With WC, we obtain for CaZn3O4 (Amm2) a Hill-averaged shear modulus GH of 20.35 GPa, a Young's modulus (Voigt–Reuss–Hill average) of 57.81 GPa, a Poisson's ratio νH in the Hill approximation of 0.420, a polycrystalline longitudinal sound velocity of 5.656 km s⁻¹ and a polycrystalline shear wave velocity of 2.095 km s⁻¹.
Calculations on tetragonal Ti5C2N3 (I4/mmm) with PET-OMat-S (machine-learned potential) yield a Hill-averaged shear modulus GH of 180.4 GPa, a Young's modulus (Voigt–Reuss–Hill average) of 436.7 GPa, an elastic tensor component C11 of 483.7 GPa, an elastic tensor component C12 of 149.6 GPa, an elastic tensor component C13 of 120.6 GPa and an elastic tensor component C33 of 510.6 GPa. As measured, TiC0.40N0.60 (rocksalt (B1), Fm-3m) has a shear modulus of 200 GPa (ceramic, 300 K, surface Brillouin scattering) and a Young's modulus of 473 GPa (ceramic, 296 K, surface Brillouin scattering).
Calculations on tetragonal Sn2LaNaO6 (P4/mmm) (at 12 GPa) with PET-OMAD-S (machine-learned potential) yield a Hill-averaged shear modulus GH of 94.53 GPa, a Young's modulus (Voigt–Reuss–Hill average) of 246.1 GPa, an elastic tensor component C11 of 407.4 GPa, an elastic tensor component C12 of 101.2 GPa, an elastic tensor component C13 of 113.3 GPa and an elastic tensor component C33 of 391.2 GPa.
With DFT-LDA, we obtain for rhombohedral YKS2 (R-3m) (on the lattice of KBiS2) a Hill-averaged shear modulus GH of 28.29 GPa, a Young's modulus (Voigt–Reuss–Hill average) of 68.24 GPa, an elastic tensor component C11 of 86.56 GPa, an elastic tensor component C12 of 18.78 GPa and an elastic tensor component C13 of 18.25 GPa.
Calculations on cubic Ag6HgCl8 (Fm-3m) with GFN1-xTB (tight binding) yield a Hill-averaged shear modulus GH of 12.49 GPa, a Young's modulus (Voigt–Reuss–Hill average) of 34.71 GPa, an elastic tensor component C11 of 84.10 GPa, an elastic tensor component C12 of 36.50 GPa and an elastic tensor component C44 of 7.87 GPa.
Calculations on YSc2InN4 (P4/mmm) with DFT (PBEsol) yield a Hill-averaged shear modulus GH of 129.7 GPa, a Young's modulus (Voigt–Reuss–Hill average) of 316.4 GPa, an elastic tensor component C11 of 353.0 GPa, an elastic tensor component C12 of 105.5 GPa and an elastic tensor component C13 of 107.3 GPa.
Calculations on trigonal Hg2STe (P3m1) with Stillinger-Weber (force field) yield a Hill-averaged shear modulus GH of 15.94 GPa, a Young's modulus (Voigt–Reuss–Hill average) of 43.26 GPa, an elastic tensor component C11 of 68.70 GPa, an elastic tensor component C12 of 40.12 GPa, an elastic tensor component C13 of 38.91 GPa and an elastic tensor component C33 of 82.55 GPa.
Calculations on Heusler AlFe2V with revPBE yield a Hill-averaged shear modulus GH of 134.7 GPa, a Young's modulus (Voigt–Reuss–Hill average) of 332.7 GPa, an elastic tensor component C11 of 387.5 GPa, an elastic tensor component C12 of 120.4 GPa, an elastic tensor component C44 of 135.4 GPa and a Poisson's ratio νH in the Hill approximation of 0.235.
Calculations on tetragonal Nb2S5 (I4/mmm) with MACE-MPA-0 (machine-learned potential) yield a Hill-averaged shear modulus GH of 11.52 GPa, a Young's modulus (Voigt–Reuss–Hill average) of 32.05 GPa, an elastic tensor component C11 of 69.30 GPa, an elastic tensor component C12 of 55.38 GPa, an elastic tensor component C13 of 36.23 GPa and an elastic tensor component C33 of 56.10 GPa.
With PET-OMat-S+D3(BJ) (machine-learned potential), we obtain for cubic TiSrLiH6 (F-43m) a Hill-averaged shear modulus GH of 22.49 GPa, a Young's modulus (Voigt–Reuss–Hill average) of 56.17 GPa, an elastic tensor component C11 of 69.02 GPa, an elastic tensor component C12 of 21.39 GPa and an elastic tensor component C44 of 21.65 GPa.
Calculations on tetragonal SnGeS2 (P4/mmm) with DFT (PBEsol) (remark: doubtful) yield a Hill-averaged shear modulus GH of 37.21 GPa, a Young's modulus (Voigt–Reuss–Hill average) of 93.75 GPa, an elastic tensor component C11 of 110.0 GPa, an elastic tensor component C12 of 69.69 GPa, an elastic tensor component C13 of 13.71 GPa and an elastic tensor component C33 of 171.4 GPa.
With MACE-MPA-0 (machine-learned potential), we obtain for monoclinic Ni2PtZrSi4 (Pm) (remark: doubtful: it relaxed to a cell whose proportions differ from the given one's by over 8%) a Hill-averaged shear modulus GH of 35.28 GPa and a Young's modulus (Voigt–Reuss–Hill average) of 97.83 GPa.
Calculations on monoclinic ZrHfI4Cl4 (P2) with PBE+D3(BJ) yield a Hill-averaged shear modulus GH of 5.72 GPa and a Young's modulus (Voigt–Reuss–Hill average) of 14.49 GPa.
Calculations on tetragonal SnZrBa2O6 (P4/mmm) with MACE-MPA-0 (machine-learned potential) yield a Hill-averaged shear modulus GH of 82.25 GPa, a Young's modulus (Voigt–Reuss–Hill average) of 206.5 GPa, an elastic tensor component C11 of 259.5 GPa, an elastic tensor component C12 of 78.10 GPa, an elastic tensor component C13 of 80.83 GPa and an elastic tensor component C33 of 267.4 GPa.
With PET-OMAD-S (machine-learned potential), we obtain for tetragonal Y6AlC2Pb (P4/mmm) a Hill-averaged shear modulus GH of 68.01 GPa, a Young's modulus (Voigt–Reuss–Hill average) of 158.4 GPa, an elastic tensor component C11 of 181.3 GPa, an elastic tensor component C12 of 26.89 GPa, an elastic tensor component C13 of 27.81 GPa and an elastic tensor component C33 of 181.2 GPa.
Calculations on orthorhombic Sn2CuAu (Imm2) with PET-OMat-S (machine-learned potential) yield a Hill-averaged shear modulus GH of 27.87 GPa and a Young's modulus (Voigt–Reuss–Hill average) of 74.46 GPa.